[r²SCAN] ZrIrGe (Pnma): shear modulus of elasticity = 96.9 GPa, modulus of elasticity = 250 GPa
[r²SCAN] Re3OsN (P63mc): shear modulus of elasticity = 236 GPa, modulus of elasticity = 594 GPa
[r²SCAN] tetragonal LiBO2: shear modulus of elasticity = 121 GPa, modulus of elasticity = 293 GPa
[r²SCAN] Ru-Os-Ir compound RuOsIr2 (R-3): shear modulus of elasticity = 242 GPa, modulus of elasticity = 599 GPa
[r²SCAN] lithium scandium oxide Li3ScO3 (P-31m): shear modulus of elasticity = 78 GPa, modulus of elasticity = 189 GPa
[r²SCAN] Ti-Os-Ir compound Ti2OsIr (Fm-3m), spin polarisation off: shear modulus of elasticity = 80 GPa, modulus of elasticity = 216 GPa
[r²SCAN] GdRhTl5 (P4/mmm): shear modulus of elasticity = 25.2 GPa, modulus of elasticity = 67 GPa
[r²SCAN] half-Heusler TiNiSn (F-43m): shear modulus of elasticity = 76.5 GPa, modulus of elasticity = 194 GPa; vs expt.: shear modulus 67.5 GPa (half-Heusler, isotropic polycrystal, printed as c44, RUS), Young's modulus 171.6 GPa
[r²SCAN] ZnGeTeO6 (P312): shear modulus of elasticity = 67 GPa, modulus of elasticity = 175 GPa
[r²SCAN] rubidium copper tungsten sulfide RbCuWS4 (I-4): shear modulus of elasticity = 11 GPa, modulus of elasticity = 27 GPa
[GGA-PBE] La-Au compound LaAu2 (Imma): shear modulus of elasticity = 14 GPa, modulus of elasticity = 39 GPa
[r²SCAN+rVV10] LaGeI (P-3m1): shear modulus of elasticity = 11 GPa, modulus of elasticity = 29 GPa
[r²SCAN+U] monoclinic FeAsO4: shear modulus of elasticity = 41 GPa, modulus of elasticity = 104 GPa
[r²SCAN] strontium vanadium oxide SrV2O6 (Cmc21): shear modulus of elasticity = 33 GPa, modulus of elasticity = 83 GPa
[r²SCAN] ThNH (F-43m): shear modulus of elasticity = 76 GPa, modulus of elasticity = 195 GPa
[r²SCAN+rVV10] thallium mercury fluoride TlHgF2 (P-1): shear modulus of elasticity = 10.1 GPa, modulus of elasticity = 27.4 GPa
[r²SCAN] Y-Ni compound YNi2 (P6/mmm): shear modulus of elasticity = 42 GPa, modulus of elasticity = 112 GPa
[r²SCAN] Li-Cu-Al compound LiCuAl2 (Cmcm), spin polarisation off: shear modulus of elasticity = 41 GPa, modulus of elasticity = 103 GPa
[r²SCAN] EuZnIn (P63/mmc): shear modulus of elasticity = 31.9 GPa, modulus of elasticity = 77 GPa
[r²SCAN] magnesium zirconium sulfide MgZrS2 (P63/mmc), spin polarisation off: shear modulus of elasticity = 75 GPa, modulus of elasticity = 183 GPa
[GGA-PBE] Dy-Pt-Au-In compound DyPtAuIn (P4/nmm): shear modulus of elasticity = 12.7 GPa, modulus of elasticity = 37 GPa
[r²SCAN] magnesium beryllium oxide MgBeO2 (Pna21): shear modulus of elasticity = 81 GPa, modulus of elasticity = 209 GPa
[GGA-PBE] B2 TiOs (Pm-3m): shear modulus of elasticity = 134 GPa, modulus of elasticity = 341 GPa
[r²SCAN+rVV10] CuIn5Se4S4 (F-43m): shear modulus of elasticity = 25 GPa, modulus of elasticity = 67 GPa
[r²SCAN+rVV10] LaSF (P4/nmm): shear modulus of elasticity = 49 GPa, modulus of elasticity = 127 GPa
[r²SCAN] iron nickel nitride Fe2NiN (C2221): shear modulus of elasticity = 77 GPa, modulus of elasticity = 203 GPa
[GGA-PBE] Y-Au-In compound YAu8In (P4/m): shear modulus of elasticity = 18.4 GPa, modulus of elasticity = 52 GPa
[r²SCAN] TiSiO4 (F-43m): shear modulus of elasticity = 28 GPa, modulus of elasticity = 77 GPa
[r²SCAN] tungsten chromium gallium boride W4CrGaB2 (I4/mcm): shear modulus of elasticity = 159 GPa, modulus of elasticity = 403 GPa
[r²SCAN] Tl2TeI6 (P21/c): shear modulus of elasticity = 4 GPa, modulus of elasticity = 12 GPa
[GGA-PBE] yttrium ruthenium iridium boride YRuIrB2 (F222): shear modulus of elasticity = 51.3 GPa, modulus of elasticity = 141 GPa
[r²SCAN+rVV10] Tl2C15F2 (P321): shear modulus of elasticity = 68 GPa, modulus of elasticity = 166 GPa